## Rb4HClBr2 (P2/m), -3% uniaxial strain along [001]
CHGNet 0.3.0+D3(BJ) (machine-learned potential) results
V/N: 36.5 Å3/atom

## hexagonal lanthanum(III) oxide, -3% strain applied along the [11-20] axis
PET-OMAD-S (machine-learned potential) results
remark: doubtful: it relaxed to a cell whose proportions differ from the given one's by over 8%
V/N: 15.7 Å3/atom
experiment: unstrained La2O3 (Ia-3): volume = 18.62 Å³/atom (diffraction)

## VRuAs (F-43m)
DFT (r2SCAN) results
V/N: 15.9 Å3/atom

## Cs2Pd3Se4 (Fmmm)
MACE-MPA-0 (machine-learned potential) results
V/N: 30.2 Å3/atom